According to r2SCAN+rVV10, Zr₂TaS₆ in C2/m, monoclinic has a density of states within about 0.2 eV of the Fermi energy of 0.323 states/eV per atom.
According to PBEsol, CrFe₂Cu in I4/mmm, tetragonal (remark: doubtful) has a density of states within about 0.2 eV of the Fermi energy of 0.733 states/eV per atom, a Fermi velocity averaged over the Fermi surface of 2.920 10⁵ m/s, an electron spin polarization in an energy window around EF of -31.47 %, a Voigt–Reuss–Hill shear modulus of 104.7 GPa, an E_Hill of 265.7 GPa and an elastic stiffness c11 of 274.1 GPa.
According to r2SCAN+SOC, UV₂ in Fd3̄m, cubic (uniaxial [001] strain of +4.5%) has a density of states within about 0.2 eV of the Fermi energy of 1.855 states/eV per atom, an elastic strain energy of 16.22 meV per atom and a σ (uniaxial, tension positive) of 6.804 GPa.
According to rMS-RPBEl, LiMnC2O6 in R-3 has a density of states within about 0.2 eV of the Fermi energy of 0.535 states/eV per atom, an electron spin polarization in an energy window around EF of 100 % and a largest atomic spin magnetic moment of 3.798 μ_B.
At the r2SCAN+rVV10 level, IrNiCu₃Al₅ in P4mm, tetragonal shows a density of states within about 0.2 eV of the Fermi energy of 0.281 states/eV per atom.
According to r2SCAN+D3(BJ), YZnSn in P63/mmc (+1% biaxial strain in the (0001) plane, other dimensions held) has a density of states within about 0.2 eV of the Fermi energy of 0.437 states/eV per atom, an elastic strain energy of 2.770 meV per atom and an avg. in-plane stress (+ = tension) of 1.932 GPa.
According to r2SCAN, Nb7Mo in P4/mmm (-1.5% biaxial strain in the (110) plane) has a density of states within about 0.2 eV of the Fermi energy of 1.221 states/eV per atom, an elastic strain energy of 4.239 meV per atom and an avg. in-plane stress (+ = tension) of -2.609 GPa.
At the r2SCAN level, MnFe₂Al₃ in Cmmm, orthorhombic (same cell size and shape as MnFe₂Ga₃) shows a density of states within about 0.2 eV of the Fermi energy of 0.515 states/eV per atom, an electron spin polarization in an energy window around EF of -29.66 % and a largest atomic spin magnetic moment of 2.836 μ_B.
At the PBEsol level, Hg₄SnS₅ in R3̄m, rhombohedral (same cell size and shape as Pb₄SnS₅) shows a density of states within about 0.2 eV of the Fermi energy of 0.302 states/eV per atom.
At the r2SCAN level, AuCu₂Sn₄ in C2/m, monoclinic shows a density of states within about 0.2 eV of the Fermi energy of 0.363 states/eV per atom.
According to HSE06, ordered Ge₀.₁₂₅Si₀.₈₇₅ in R3̄m, rhombohedral (+2.4% isotropic strain within the (0001) plane) has a density of states within about 0.2 eV of the Fermi energy of 0.381 states/eV per atom, an elastic strain energy of 12.10 meV per atom and an avg. in-plane stress (+ = tension) of 3.411 GPa.
At the rSCAN level, ordered MnSe₀.₅Te₀.₅ in Pmmn, orthorhombic (remark: not the ground state) shows a density of states within about 0.2 eV of the Fermi energy of 0.157 states/eV per atom, an electron spin polarization in an energy window around EF of 34.48 % and a largest atomic spin magnetic moment of 4.494 μ_B.
At the LDA level, CrMoAs₂ in Pmc2₁, orthorhombic (at 4 gigapascals) shows a density of states within about 0.2 eV of the Fermi energy of 0.851 states/eV per atom.
According to PBEsol, TiMnCo6 in P4/mmm (+1.5% biaxial strain in the (001) plane, other dimensions held) (remark: doubtful) has a density of states within about 0.2 eV of the Fermi energy of 1.112 states/eV per atom, an electron spin polarization in an energy window around EF of -44.16 %, a largest atomic spin magnetic moment of 2.177 μ_B, an elastic strain energy of 3.585 meV per atom and an avg. in-plane stress (+ = tension) of 3.808 GPa.
According to PBEsol, zinc nitride (Zn₃N₂) in Fmmm, orthorhombic (uniaxial [001] strain of -3.6%) (remark: doubtful: it relaxed to a cell whose proportions differ from the given one's by over 8%) has a density of states within about 0.2 eV of the Fermi energy of 0.068 states/eV per atom, an elastic strain energy of 13.95 meV per atom and a σ (uniaxial, tension positive) of -11.02 GPa.
At the r2SCAN level, BaSrAl₄Ge₄ in Cmmm, orthorhombic (remark: doubtful: it relaxed to a cell whose proportions differ from the given one's by over 8%) shows a density of states within about 0.2 eV of the Fermi energy of 0.154 states/eV per atom.
At the OFR2 level, CaTaO₂ in C2/m, monoclinic shows a density of states within about 0.2 eV of the Fermi energy of 0.244 states/eV per atom and a Fermi velocity averaged over the Fermi surface of 6.565 10⁵ m/s.
At the HSE06 level, ZrNb₃Mo₃Al in R3, rhombohedral (remark: doubtful: the average over energy may be far from the value at the Fermi level itself, and can even change the other way) shows a density of states within about 0.2 eV of the Fermi energy of 0.301 states/eV per atom.
At the vdW-DF3-opt1 level, TiRu₃CN₃ in P3m1, trigonal shows a density of states within about 0.2 eV of the Fermi energy of 0.808 states/eV per atom.
According to r2SCAN, copper indium telluride (CuInTe₂) in R3m, rhombohedral has a density of states within about 0.2 eV of the Fermi energy of 0.095 states/eV per atom, a Voigt–Reuss–Hill shear modulus of 19.09 GPa, an E_Hill of 50.46 GPa, an energy difference ΔE with respect to the I4̄2d phase of 51.32 meV per atom, a Poisson's ratio (Hill) of 0.322 and a speed of sound (longitudinal, polycrystalline) of 3.494 km/s. Experimentally, CuInTe2 (I-42d) has a longitudinal speed of sound of 3.516 km/s (polycrystal, 295 K, ultrasonic pulse-echo). Experimentally, CuInTe2 (chalcopyrite, I-42d) has a Young's modulus of 64 GPa (ultrasound). Experimentally, CuInTe2 (I-42d) has a Poisson's ratio of 0.313.
At the PBEsol level, Zn₃Lu₄Ga in P4/mmm, tetragonal shows a density of states within about 0.2 eV of the Fermi energy of 0.684 states/eV per atom.
At the WC level, Ni₂CoAl₄ in P4/mmm, tetragonal shows a density of states within about 0.2 eV of the Fermi energy of 0.599 states/eV per atom, an electron spin polarization in an energy window around EF of -13.70 % and a largest atomic spin magnetic moment of 0.495 μ_B.
At the AM05 level, Al3AsSb2 in Cm (on the lattice of Ga3AsSb2) shows a density of states within about 0.2 eV of the Fermi energy of 0.388 states/eV per atom.
According to PBEsol, Au₆In₂Ge in C2/m, monoclinic has a density of states within about 0.2 eV of the Fermi energy of 0.326 states/eV per atom.
According to PBEsol, BaSrNi₂Zn₂Ge₄ in C222, orthorhombic (at 12 gigapascals) has a density of states within about 0.2 eV of the Fermi energy of 0.462 states/eV per atom.
According to PBEsol, Ti₃Ni₅Al₂ in P4/mmm, tetragonal (remark: doubtful) has a density of states within about 0.2 eV of the Fermi energy of 1.021 states/eV per atom.
At the vdW-DF3-opt1 level, Au3Ni4In2 in C2/m (+2% biaxial strain in the (001) plane) shows a density of states within about 0.2 eV of the Fermi energy of 0.599 states/eV per atom.
At the MGGAC level, alpha-Sr2VO4 in I4/mmm shows a density of states within about 0.2 eV of the Fermi energy of 0.280 states/eV per atom, an electron spin polarization in an energy window around EF of 99.42 % and a largest atomic spin magnetic moment of 1.010 μ_B.
According to HISS, Mn4FePtNi4 in P4mm has a density of states within about 0.2 eV of the Fermi energy of 0.194 states/eV per atom, an electron spin polarization in an energy window around EF of 14.74 % and a largest atomic spin magnetic moment of 4.180 μ_B.
According to optB88-vdW, PbSn2ZnTe4 in P4mm (at 2 GPa) has a density of states within about 0.2 eV of the Fermi energy of 0.178 states/eV per atom.
According to HISS+SOC, Zr₃TiC₂Sn₂ in P3m1, trigonal has a density of states within about 0.2 eV of the Fermi energy of 0.309 states/eV per atom.
At the rMGGAC level, HfZr₃Sb₂P₂ in P3m1, trigonal (-1.5% isotropic strain within the (101̄0) plane) shows a density of states within about 0.2 eV of the Fermi energy of 0.231 states/eV per atom.